DFT results

GdCuO₂ [No. 194] was studied in HSE06, where its calculated E_gap equals 3.9 eV.
HfTa₂N₂ [No. 166] was studied in r²SCAN, where its B0 equals 287 GPa.
Mg₂CoH₆ [No. 136] was studied in r²SCAN, where its minimum principal-axis plasma energy ħω_p,min equals 1.06 eV, its plasma frequency anisotropy ωp,mid/ωp,max along the principal axes equals 1, its fraction of incident solar radiation absorbed by a flat surface equals 73 %, its visible light transmittance of a film 200 nm thick equals 37 %, its −Re(ε)/Im(ε) at a wavelength of 555 nm equals 0.00 and its optical reflectivity at a wavelength of 555 nm equals 16 %.
Within Boltzmann equation in r2SCAN+rVV10, PbSnTe₂ [No. 166] is found to have a coherence fraction κC/(κP + κC) at 300 K from r2SCAN BTE calculations of 21.00 %, a highest-to-lowest directional ratio of lattice thermal conductivity κl at 300 K obtained by solving the BTE with r2SCAN force constants of 1.03, a lattice thermal conductivity along the least conductive direction at 300 K (BTE, r2SCAN) of 1.11 W m⁻¹ K⁻¹, a r2SCAN BTE mode-averaged phonon linewidth normalized by frequency at 300 K of 6.50 % and a mean κ_lat at T = 300 K obtained by solving the phonon Boltzmann equation with r2SCAN force constants of 1.14 W m⁻¹ K⁻¹. In the lab, Pb0.5Sn0.5Te (alloy, Fm-3m) shows a thermal conductivity of 0.77 W/(m K) (295 K, less the electrons' part).
Within r²SCAN, Zn₃TeSe₂ [No. 44] is found to have a B0 of 59 GPa.
Mg₇Sn₂Bi₂ [No. 166] was studied in r²SCAN, where its ρ equals 4.66 g/cc, its energy above the convex hull of competing phases equals 4 meV per atom and its atomisation energy per atom equals 2.38 eV per atom.
Within r²SCAN, ZrN (zirconium mononitride) [No. 194] is found to have an enthalpy of formation of -1.9 eV per atom. In experiments on ZrN (Fm-3m), the formation enthalpy is -87 kcal/mol (298 K).
Al₃CrZr₂₄N₃₂ [No. 164] was studied in r²SCAN, where its plasma frequency anisotropy ωp,mid/ωp,max along the principal axes equals 1, its fraction of incident solar radiation absorbed by a flat surface equals 61 %, its visible light transmittance of a film 200 nm thick equals 0.00 %, its −Re(ε)/Im(ε) at a wavelength of 555 nm equals 0.00, its optical reflectivity at a wavelength of 555 nm equals 33 % and its absolute reflectance anisotropy between polarizations at 555 nm equals 8 points.
Within HSE06, BiTa₇O₁₉ [No. 188] is found to have a calculated min. direct gap of 4.52 eV.
A (3 1 2)-oriented surface of ZnBe₂S₃ [No. 44] was studied in r²SCAN, where its surface energy per unit area equals 0.6 J/m².
Ta₄GeC₃ [No. 194] was studied in r2SCAN+rVV10, with independent particles, where its 193 nm k value of the film equals 2.11 and its thin-film refractive index (n) at λ = 193 nm equals 2.11.
Within derived from HSE06+D3, and from the Bethe-Salpeter equation (on r2SCAN's bands, from G0W0's gap), with any spin-orbit correction, Te₃SeO₈ [No. 2] is found to have a spin-orbit-corrected transition energy of the lowest dipole-allowed exciton of 4.05 eV.
Within r²SCAN, 4H-aluminium nitride is found to have a calculated min. direct gap of 4.86 eV. Measurements on AlN (4H, P63mc) find a band gap of 5.9 eV (film, 298 K, approximate value, epitaxial layer on 4H-SiC, reflectance spectra).
Ga₂Se₅ [No. 12] was studied in r2SCAN+rVV10, where its ρ equals 5.10 g/cc, its energy above the convex hull of competing phases equals 33 meV per atom and its atomisation energy per atom equals 3.26 eV per atom.
Within a fit to the RPA's screening (on r2SCAN's bands), NaGaSb4 [F222] is found to have an inverse screening length of 1.10 Å⁻¹.
A (1 1 0)-oriented surface of La₆Ni₆P₁₆S [No. 217] (spin polarisation off) was studied in r²SCAN, where its surface energy per unit area equals 1.1 J/m².